compound & space group & system & experimental value & method & remark & result \\
\hline
TiSn3S4Se4 & Pm & +3% uniaxial strain along [010] & - & r²SCAN+rVV10 & - & density of states within about 0.4 eV of the Fermi level 0.217 states/eV per atom; energy relative to the unstrained cell 6.345 meV/atom; uniaxial stress, positive in tension 2.878 GPa \\
Fe1 Ni1 Rh2 Zr8 & P42_12 & (001) plane strained biaxially by -2.25% & - & DFT-r2SCAN & - & density of states within about 0.4 eV of the Fermi level 1.003 states/eV per atom; energy relative to the unstrained cell 16.15 meV/atom; mean in-plane stress, positive in tension -6.171 GPa \\
Co10NiPtAl4 & Imm2 & -4.5% uniaxial strain along [100], other dimensions held & - & DFT-r2SCAN & doubtful: the cells may be in different spin or electronic states, so their differences needn't come from the stated change & density of states within about 0.4 eV of the Fermi level 0.869 states/eV per atom; spin polarisation near the Fermi level -68.60 %; largest spin moment on one atom 1.601 μB \\
Fe9 Pd1 Pt2 & P4/mmm & - & - & DFT-r2SCAN & - & density of states within about 0.4 eV of the Fermi level 0.862 states/eV per atom; spin polarisation near the Fermi level -68.69 %; largest spin moment on one atom 2.974 μB \\
Nb1 Te2 & P-6m2 & ε_[1-100] = -2%, uniaxial & - & rVV10 & - & density of states within about 0.4 eV of the Fermi level 0.816 states/eV per atom; energy relative to the unstrained cell 2.585 meV/atom; uniaxial stress, positive in tension -1.621 GPa \\
O8 Sn1 V3 & P2 & (100) plane strained biaxially by +2.25% & - & rSCAN & - & density of states within about 0.4 eV of the Fermi level 0.308 states/eV per atom; spin polarisation near the Fermi level 99.69 %; largest spin moment on one atom 1.224 μB \\
Ag1 Ba4 Cu1 O8 Sb2 & I4/mmm & - & - & DFT-r2SCAN & - & density of states within about 0.4 eV of the Fermi level 0.286 states/eV per atom \\
Ag2 Al2 Ni1 Rh1 Ti2 & Fmm2 & - & - & rev-vdW-DF2 & - & density of states within about 0.4 eV of the Fermi level 0.662 states/eV per atom \\
Cr2 Hf3 In3 & Immm & opposite spins on successive (110) layers & - & DFT-PBEsol & - & density of states within about 0.4 eV of the Fermi level 0.969 states/eV per atom; largest spin moment on one atom 1.922 μB; energy relative to the ferromagnetic start 31.81 meV per Cr atom \\
Cu9 Pd2 Pt1 & P4/mmm & ε_[100] = -2%, uniaxial & - & DFT-r2SCAN & - & density of states within about 0.4 eV of the Fermi level 0.387 states/eV per atom; energy relative to the unstrained cell 1.383 meV/atom; uniaxial stress, positive in tension -1.575 GPa \\
Mn2 Zn3 Zr1 & P4/mmm & (001) plane strained biaxially by -3% & - & SCAN & - & density of states within about 0.4 eV of the Fermi level 0.483 states/eV per atom; largest spin moment on one atom 3.907 μB \\
CuTiF6 & P-31c & - & - & DFT-PBEsol & doubtful: the average over energy may be far from the value at the Fermi level itself, and can even change the other way & density of states within about 0.4 eV of the Fermi level 0.321 states/eV per atom \\
Hf1 Nb1 Sn2 Ta1 Zr1 & Ama2 & - & - & DFT-r2SCAN & - & density of states within about 0.4 eV of the Fermi level 0.523 states/eV per atom; energy relative to the C2 order 0.027 meV/atom \\
rock-salt NiO & - & opposite spins on successive (001) layers & NiO (Fm-3m): ordered moment 1.77 μB (for Ni) & DFT (LDA) & - & density of states within about 0.4 eV of the Fermi level 0.974 states/eV per atom; largest spin moment on one atom 0.000 μB \\
Ca1 O8 Pd4 & R-3m & - & - & DFT-r2SCAN & - & density of states within about 0.4 eV of the Fermi level 0.751 states/eV per atom \\
Ge1 Pt1 Si1 Y1 & Amm2 & - & - & DFT-r2SCAN & - & density of states within about 0.4 eV of the Fermi level 0.305 states/eV per atom; energy relative to the C2/m order 19.46 meV/atom \\
As2 U1 & Pnma & - & As2 U1 (P4/nmm): ordered moment 1.61 μB (for U, give or take 0.11, by neutron diffraction) & DFT-r2SCAN & - & density of states within about 0.4 eV of the Fermi level 0.713 states/eV per atom; spin polarisation near the Fermi level 82.99 %; largest spin moment on one atom 2.031 μB \\
Si2 Y1 & C2/c & at the lattice parameters of NpSi2 & - & rVV10+SOC & - & density of states within about 0.4 eV of the Fermi level 0.433 states/eV per atom \\
Ir3 Ta1 & Pmmn & - & - & DFT-HSE06 & - & density of states within about 0.4 eV of the Fermi level 0.426 states/eV per atom; shear modulus (Hill average) 207.1 GPa; Young's modulus (Hill average) 521.1 GPa; highest zone-centre vibration of the computed cell 197.0 cm⁻¹; Poisson's ratio (Hill average) 0.258; longitudinal speed of sound in a polycrystal 5.449 km/s \\
Cd1 Pb2 Sn1 Te4 & Imma & Imma ordering, 46% unlike pairs & - & DFT (LDA) & doubtful & density of states within about 0.4 eV of the Fermi level 0.169 states/eV per atom \\
Co4 Sb1 Sc5 & P4/mmm & magnetic ordering: ferromagnetic & - & DFT (LDA) & - & density of states within about 0.4 eV of the Fermi level 0.588 states/eV per atom; spin polarisation near the Fermi level 0.64 %; largest spin moment on one atom 0.131 μB \\
F3 Pt1 & P321 & - & - & WC & - & density of states within about 0.4 eV of the Fermi level 0.432 states/eV per atom \\
In3Ga5N5As3 & Pmm2 & - & - & DFT-r2SCAN & - & density of states within about 0.4 eV of the Fermi level 0.076 states/eV per atom \\
Co1 Fe5 Zn2 & Pbam & - & - & DFT-r2SCAN & - & density of states within about 0.4 eV of the Fermi level 0.519 states/eV per atom; largest spin moment on one atom 2.728 μB \\